Crystal & Space group & Case & Method & Remark & Result & measured \\
\hline
ordered Sc$_{0.5}$In$_{0.5}$N & P3m1, no. 156 & - & PET-OMat-S+D3(BJ) (machine-learned potential) & - & Hill-averaged shear modulus G$_{H}$ 112.3 GPa; aggregate Young's modulus Y (VRH) 280.2 GPa; highest Gamma-point phonon wavenumber of the calculated cell 627.4 1/cm; ΔE relative to the P$\bar{3}$m1 configuration 9.453 meV/atom; Hill-averaged Poisson ratio 0.247; speed of sound (longitudinal, polycrystalline) 7.166 km/s & - \\
Ag2CuSn & Pm & - & DFT (PBE) & - & average volume per atom 17.9 Å^3/atom & - \\
Bi$_{4}$NO$_{4}$I & C2/m, no. 12 & - & HSE06 hybrid DFT & - & calculated bandgap 1.04 eV & - \\
Pb6PAs3 & R-3m & +1% biaxial strain in the (0001) plane & DFT (PBE) & - & average volume per atom 34.2 Å^3/atom & - \\
LaAlO3 & P3m1 & - & HSE06 hybrid DFT & - & calculated bandgap 4.06 eV & LaAlO3 (R-3c): band gap = 5.6 eV (single crystal, optical measurement) \\
Al3PAsSb & P3m1 & - & DFT (PBEsol) & without LO-TO splitting & highest-frequency Γ mode without LO–TO splitting 425 1/cm & - \\
Cu$_{2}$ScAlO$_{4}$ & P2/m, no. 10 & - & DFT (PBEsol) & - & lowest optical-branch frequency at the BZ center (negative for an imaginary mode) 56.09 1/cm; average high-frequency dielectric constant 6.006; long-wavelength refractive index n$_{∞}$ averaged over polarisation directions 2.451 & - \\
Co$_{4}$AlGe & P$\bar{6}$m2, no. 187 & - & SevenNet-l3i5 (machine-learned potential) & - & bulk modulus B 195 GPa & - \\